DFT results

Q: What does GGA-PBE give for RuCoAg2 in Fm-3m?
A: The total magnetic moment per atom is 0.8 μ_B/atom.

Q: What does vdW-DF2 give for Li₄TaRh₃O₈ in R3̄m?
A: The total magnetic moment per atom is 0.1 μ_B/atom.

Q: What does GGA-PBEsol give for PtCo₂Ni in P3m1 (-2.4% uniaxial strain along [1-100], other dimensions held)?
A: The total magnetic moment per atom is 1.1 μ_B/atom.

Q: What does GGA-PBE give for SrBaRu2O6 in P4/mmm (remark: doubtful)?
A: The total magnetic moment per atom is 0.4 μ_B/atom.

Q: What does GGA-PBEsol give for VSn₂ in P6₄22?
A: The total magnetic moment per atom is 0.2 μ_B/atom.

Q: What does GGA-PBE give for PtPdFe₂ in C2/m?
A: The total magnetic moment per atom is 1.6 μ_B/atom.

Task: estimate the GGA-PBEsol result for Pd₄Ni₃ in R3̄m (+2% biaxial strain in the (0001) plane).
Answer: total magnetic moment per atom 0.5 μ_B/atom

Task: estimate the GGA-PBE result for a sheet of CdFePBr (remark: not the ground state).
Answer: total magnetic moment per atom 0.8 μ_B/atom

Q: What does PBE+D3(BJ) give for Mo2ReS5Se in P3m1 (+3.6% shear strain between [1-100] and [0001])?
A: The total magnetic moment per atom is 0.1 μ_B/atom.

Task: estimate the GGA-PBE result for Mn₃S₂Se in I4̄m2 (-3.6% biaxial strain in the (001) plane, other dimensions held) (remark: not the ground state).
Answer: total magnetic moment per atom 2.4 μ_B/atom

Task: estimate the GGA-PBE result for Zr₆MnTe₂ in P6̄2m (+1.5% biaxial strain in the (10-10) plane).
Answer: total magnetic moment per atom 0.2 μ_B/atom

Task: estimate the LDA result for O'3-sodium nickelate in C2/m (-2.4% biaxial strain in the (001) plane).
Answer: total magnetic moment per atom 0.2 μ_B/atom

Q: What does PBEsol+U give for CrF2 in P21/c (+2.4% biaxial strain in the (100) plane)?
A: The total magnetic moment per atom is 1.3 μ_B/atom.

Q: What does r²SCAN+rVV10 give for Fe₄Co₃Ni in Im3̄m?
A: The total magnetic moment per atom is 2.3 μ_B/atom.

Q: What does GGA-PBEsol give for Sr₂SbVO₆ in P4/mmm?
A: The total magnetic moment per atom is 0.2 μ_B/atom.

Task: estimate the GGA-PBEsol result for Ce₂TeS in P4/mmm (+0.5% biaxial strain in the (100) plane) (remark: doubtful).
Answer: total magnetic moment per atom 0.3 μ_B/atom

Task: estimate the GGA-PBEsol result for Mn2CuZn in P4/mmm.
Answer: total magnetic moment per atom 0.0 μ_B/atom

In experiments on unstrained Fe3Co (phase not stated), the saturation moment per atom is 2.5 μB (approximate peak value of Fe-Co alloys near this composition).
Q: What does rSCAN give for Fe₃Co in Pmm2 (on the lattice of Ru3Co)?
A: The total magnetic moment per atom is 2.5 μ_B/atom.

Q: What does B3LYP give for β-H₂NiO₂ (at 1 GPa)?
A: The total magnetic moment per atom is 0.4 μ_B/atom.

In experiments on CdVO3 (Pnma), the net moment is 0.2 μB/atom (roughly, at 2 K, by SQUID magnetometry, on a polycrystal).
Task: estimate the SCAN result for CdVO3 in P4mm.
Answer: total magnetic moment per atom 0.2 μ_B/atom

Q: What does LDA+U give for Sr₂Mn₂O₅ in Pbam (spins ferromagnetic)?
A: The total magnetic moment per atom is 0.9 μ_B/atom.

Task: estimate the PBE+U result for V2SiO5 in Cmc21.
Answer: total magnetic moment per atom 0.0 μ_B/atom

Q: What does r²SCAN give for CrMn₃Zn₄ in P4/mmm (remark: not the ground state)?
A: The total magnetic moment per atom is 1.7 μ_B/atom.

Q: What does r²SCAN give for Mn2FeNi in P2/m (+0.8% biaxial strain in the (001) plane)?
A: The total magnetic moment per atom is 2.8 μ_B/atom.